First-principles data

## AuCu3-type YPd₃
LDA results
lattice constant a: 4.016 Å
expt.: a = 4.069 Å

## perovskite KMgF3 (Pm-3m)
rev-vdW-DF2 results
lattice constant a: 4.011 Å
expt.: a = 3.973 Å (perovskite, cubic or pseudocubic perovskite cell)

## CdI2-type VCl2 (P-3m1)
vdW-DF3-opt2 results
lattice constant a: 3.462 Å
lattice constant c: 5.824 Å
expt.: a = 3.601, c = 5.835 Å (CdI2 type)

## Cu2CoSnS4 (I-42m)
PBEsol results
lattice constant a: 5.327 Å
lattice constant c: 10.494 Å
expt.: a = 5.402, c = 10.805 Å (stannite, 300 K)

## CaCu5-type LaNi5 (P6/mmm)
vdW-DF3-opt2 results
lattice constant a: 4.960 Å
lattice constant c: 3.950 Å
expt.: a = 5.02, c = 3.98 Å (CaCu5 type)

## BeBr₂ (Ibam)
r2SCAN results
lattice constant a: 5.764 Å
lattice constant b: 10.749 Å
expt.: a = 5.569, b = 10.405, c = 5.543 Å (diffraction, on the paper's own axes)

## wakefieldite (CeVO₄)
revPBE results
lattice constant a: 7.469 Å
lattice constant c: 6.501 Å
expt.: a = 7.383, c = 6.485 Å (zircon, powder, XRD)

## Ti2GeC MAX phase (P63/mmc)
PBE0 results
lattice constant a: 3.051 Å
lattice constant c: 12.965 Å
expt.: a = 3.078 Å (powder)

## CuCd(SeO₃)₂ (P2₁/c)
PBE results
lattice constant a: 7.372 Å
lattice constant b: 11.857 Å
lattice constant c: 7.428 Å
cell angle β: 95.86 degrees

## berthierite (FeSb₂S₄)
r2SCAN+D4 results
lattice constant a: 11.470 Å
lattice constant b: 3.744 Å
lattice constant c: 14.148 Å
expt.: a = 11.385, b = 3.765, c = 14.147 Å (orthorhombic berthierite, Pnma setting, powder XRD, on the paper's own axes)

## α-Bi₂O₃
r2SCAN+rVV10 results
lattice constant a: 5.860 Å
lattice constant b: 8.077 Å
lattice constant c: 7.452 Å
cell angle β: 112.79 degrees
expt.: a = 5.849, b = 8.164, c = 7.504 Å (alpha, monoclinic, 300 K, synchrotron powder XRD, on the paper's own axes)

## Fe₂(SeO₃)₃ (P6₃/m)
optB86b-vdW results
lattice constant a: 7.850 Å
lattice constant c: 7.373 Å
expt.: a = 7.872, c = 7.326 Å (single crystal, single-crystal X-ray diffraction)